PET-OMat-S+D3(BJ) (machine-learned potential) predicts that a neutral I vacancy (next to 1 Ag and 2 In) in AgI4In (space group P2/m, No. 10) (pure-element reservoirs, 24-atom supercell) has a formation energy of 1.9 eV.
LDA predicts that a freestanding sheet of ordered GaSe0.5S0.5 (space group C2/m, No. 12) (1L) has an electron effective mass of 0.17 electron masses.
LDA gives NiAs-type vanadium phosphide a density of states within about 0.2 eV of the Fermi level of 0.656 states/eV per atom and a mean Fermi velocity of 2.335 10⁵ m/s.
GGA-PBE gives Al substituting for Si (site 1 of 2) in HfNbO8Si2 (space group I-4m2, No. 119) (on 1 of 6 sublattice sites) a density of states within about 0.4 eV of the Fermi level of 0.200 states/eV per atom.
SevenNet-l3i5 (machine-learned potential) gives Co2NiSi6 (space group I4/mmm, No. 139) a volume of 13 Å³ per atom.
GGA-PBE gives Al5Cu3Ni2 (space group P4/mmm, No. 123) (remark: without LO-TO splitting) a highest zone-center phonon of 342 cm⁻¹.
HSEsol gives ordered PbTe0.75S0.25 (space group Pm-3m, No. 221) (remark: doubtful: it includes the strain energy of another functional's geometry) an energy of mixing from PbS and PbTe in the Fm-3m structure of 64.68 meV/atom.
PET-OMat-S (machine-learned potential) gives the (100) surface plane of Mo2Ni2W (space group C2/m, No. 12) (4.0 Å thick) a surface energy of 2.6 J/m².
GGA-PBEsol predicts that FeNiB (space group Ima2) has a magnetic moment of 0.7 μB per atom.
WC predicts that Al4B2O (space group Cm, No. 8) (remark: doubtful: it includes the strain energy of another functional's geometry) has an energy of mixing from B6O and Al6O in the R-3m structure of 223.8 meV/atom.
GGA-PBE predicts that the (11-20) surface plane of B2NP (space group R3m, No. 160) (8.7 Å thick) (remark: doubtful: it includes the strain energy of another functional's geometry) has a surface energy of 0.4 J/m².
GGA-PBEsol gives the (11-20) surface of Al3SbAs2 (space group P3m1) (8.3 Å film) an electron affinity of 4.2 eV.
HSEsol predicts that Bi substituting for Sn in ordered Sn0.5Ge0.25Si0.25O2 (space group Cmmm, No. 65) (on 1 of 4 sublattice sites) has a calculated widest gap near the Fermi level of 1.140 eV and a calculated gap between filled and empty levels of 0.000 eV.
MS2 gives the (11-20) surface plane of ordered CdS0.5Se0.5 (space group P3m1, No. 156) (4.2 Å thick) an electron affinity of 3.6 eV.
GGA-PBEsol predicts that Al2InN6Y3 (space group P3m1, No. 156) has a volume of 15 Å³ per atom.
LDA gives Ti substituting for In in CuPt-ordered In0.5Ga0.5P (on 1 of 7 sublattice sites) a net spin moment of the cell of 0.926 μB and a largest spin moment on one atom of 0.814 μB.
GGA-PBEsol gives chromium tantalate (space group I41md, No. 109) a magnetic moment of 0.5 μB per atom.
GGA-PBEsol predicts that a neutral F vacancy (3-fold site) in calcium fluoride (space group Pnma, No. 62) (supercell size: 24 atoms) has a mean outward shift of the defect site's first shell of neighbours of 0.040 Å and a largest shift of a host atom of 0.045 Å.
r2SCAN+D3(BJ) gives Pb substituting for Al (next to 3 As and 1 P) in Al2AsGaP2 (space group P3m1, No. 156) (on 1 of 8 sublattice sites) (remark: doubtful: it includes the strain energy of another functional's geometry) a substitution energy of 2.7 eV.
LDA predicts that fcc copper has a volume of 11 Å³ per atom. Measurements on it find a volume of 11.50 Å³/atom (diffraction).
GGA-PBE predicts that a neutral O interstitial in Cu2O (space group Pn-3m) (24-atom cell) has a largest shift of a host atom of 0.384 Å.
r²SCAN gives C substituting for N (site 2 of 7) in Al4AsB4N7 (space group Pm, No. 6) (14.3% C doping) a density of states within about 0.4 eV of the Fermi level of 0.029 states/eV per atom.
GGA-PBEsol gives the (110) surface of TaRu2Al (space group P4/mmm) (6.6 Å film) (remark: doubtful: it includes the strain energy of another functional's geometry) a surface energy of 2.8 J/m².
HSE06@PBE predicts that the (100) surface plane of AlGa2Li3O6 (space group C2/m, No. 12) (4.3 Å thick) has an ionization energy of 6.2 eV.
EAM (force field) predicts that the (11-20) surface plane of Ag3Pd (space group P-6m2, No. 187) (8.5 Å thick) has a surface energy of 1.2 J/m².
r²SCAN gives α-berlinite (aluminium phosphate) a calculated band gap of 6.3 eV. Experiment gives AlPO4 (phase not stated) an optical gap of 8.1 eV.
PBE0@PBE gives the (100) surface plane of ordered Mg0.5Zn0.5O (space group Pmn21, No. 31) (9.9 Å thick) a calculated band gap of 4.5 eV. In the lab, Mg0.5Zn0.5O (alloy) shows a band gap of 4.5 eV (film, metastable solid solution).
PBE+D3(BJ) predicts that Ga3SeTe2 (space group Cm, No. 8) has a mean spacing of the layers of 7.214 Å.
GGA-PBE predicts that Ba2O6SnTi (space group P4/mmm, No. 123) (remark: doubtful: it includes the strain energy of another functional's geometry) has a formation energy of -2.7 eV per atom.
r²SCAN predicts that a neutral Zn-on-Cd antisite (site 1 of 2) in ordered Mg0.25Cd0.5Zn0.25O (space group Pm, No. 6) (supercell size: 32 atoms) has a mean outward shift of the defect site's first shell of neighbours of -0.186 Å and a largest shift of a host atom of 0.228 Å.
GGA-PBE predicts that the (010) surface of TiNbSi4 (space group P21/m) (3.6 Å film) has a work function of 4.5 eV.
GGA-PBEsol predicts that SnGe4Se2Te3 (space group Cm) has a lattice constant a of 7.295 Å, a lattice constant b of 4.118 Å, a lattice constant c of 16.96 Å, a density of 6.249 g/cm³, a mean distance to the nearest neighbour of 2.754 Å and a β of the conventional cell of 97.61 °.